We ran r²SCAN on the barium sulfide BaS (P6₃/mmc) and found that its calculated band gap is 2.52 eV. In experiments on BaS (Fm-3m), the band gap is 3.78 eV. When ZnMoTeO6 (P21212) is calculated with r²SCAN+D4, the exfoliation energy is 28.8 meV/Å² and the exfoliation energy without the dispersion term is 14.8 meV/Å². When the palladium fluoride PdF₂ (Pbca) is calculated with HSE, the net moment is 0.00 μB per atom. We ran r²SCAN+D4 on Sb₂SeS₂ (R-3m) and found that its energy of formation is -0.23 eV per atom. When the (21-30) surface of wurtzite ZnTe (P63mc) is calculated with r²SCAN, the surface energy is 0.28 J/m². When ZnTe (F-43m) is measured, the surface energy is 0.56 J/m² ((110) face, fracture energy, fracture experiments). When NaAg₃Bi₃AuCr₁₆O₅₆ (I4) is calculated with r²SCAN, the energy above competing phases is 15 meV/atom. When Ni3MnO4 (I4/mmm) is calculated with r²SCAN+U, the net moment is 0.00 μB per atom. When Co₅Ni₂ intermetallic (C2/m) is calculated with r²SCAN, the density is 9.19 g/cm³, the energy above competing phases is 23 meV/atom, the cohesive energy is 4.68 eV/atom and the states at Fermi level is 0.79 per eV per atom. When the lithium copper niobium sulfide LiCu₂NbS₄ (P3₁) is calculated with HSE, the calculated least direct gap is 2.96 eV. We ran r²SCAN+rVV10 on trirutile-type Al₂TeO₆ (101) (remark: about 1.1 eV more on a face of like energy) and found that its semilocal ionisation energy is 7.37 eV and its semilocal electron affinity is 4.28 eV. When La2Hf3O9 (C2/c) is calculated with r²SCAN, the density is 7.86 g/cm³, the energy above competing phases is 45 meV/atom and the cohesive energy is 7.54 eV/atom. We ran PBEsol ΔSCF, scaled to measurement on NaAcN2H2 (C2/m) and found that its estimated energy of Ce³⁺'s lowest 4f-5d absorption is 2.48 eV.